First-principles data

According to PBEsol, Hg$_2$U (P6/mmm, no. 191) has a volume of 22 Å³/atom. As measured, it has a volume of 23.00 Å³/atom (diffraction).

At the PBEsol level, CuMo (Pmma, no. 51) shows a volume of 13 Å³/atom.

According to PBEsol, AgTi (Pm-3m, no. 221) has a volume of 17 Å³/atom. Experiment gives AgTi (P4/mmm) a volume of 17.17 Å³/atom (diffraction).

According to r2SCAN+D3(BJ), C$_3$H$_5$N$_9$ (P-1, no. 2) (pressurized to 4.5 GPa) has a volume of 8 Å³/atom. Experimentally, C3H5N9 (P-1) at ambient pressure has a volume of 9.92 Å³/atom (150 K, diffraction).

According to LDA, Ni$_2$Ir$_5$Fe$_2$Si (P4/mmm, no. 123) has a volume of 12 Å³/atom.

At the rev-vdW-DF2 level, MgGeO$_3$ (P2$_1$/m, no. 11) shows a volume of 12 Å³/atom. When MgGeO3 (C2/c) is measured, the volume is 10.88 Å³/atom (293 K, diffraction).

At the PBEsol level, CaWO4 (P2/c) shows a volume of 13 Å³/atom. Experiment gives CaWO4 (I41/a) a volume of 13.03 Å³/atom (diffraction).

At the r²SCAN level, Al$_3$CuNi (Imm2, no. 44) shows a volume of 13 Å³/atom.

At the PET-OMAD-S (machine-learned potential) level, VTaNb$_3$N$_5$ (Cm, no. 8) (+1% (001) biaxial strain) shows a volume of 10 Å³/atom.

According to PBEsol, ZnCd$_4$STe$_4$ (R3m, no. 160) has a volume of 31 Å³/atom.

At the PBEsol level, LuGaO$_3$ (P2/m, no. 10) shows a volume of 19 Å³/atom.

According to r²SCAN, Mn$_{23}$C$_6$ (Fm-3m, no. 225) (pressurized to 1.5 GPa) (remark: doubtful) has a volume of 10 Å³/atom. Experimentally, Mn23C6 (Fm-3m) at ambient pressure has a volume of 10.25 Å³/atom (298 K, diffraction).

According to MACE-MPA-0+D3(BJ) (machine-learned potential), C$_{28}$H$_{18}$N$_2$O$_2$ (P2$_1$/c, no. 14) (remark: doubtful: it relaxed to a cell whose proportions differ from the given one's by over 8%) has a volume of 10 Å³/atom. When it is measured, the volume is 9.75 Å³/atom (296 K, diffraction).

According to TM, VNbWRu3 (P4mm) has a volume of 15 Å³/atom.

At the r²SCAN level, Ag$_2$Ba$_3$P$_4$ (C2/m, no. 12) shows a volume of 25 Å³/atom.

According to MS1, Al$_5$InAs$_3$Sb$_3$ (P3m1, no. 156) has a volume of 27 Å³/atom.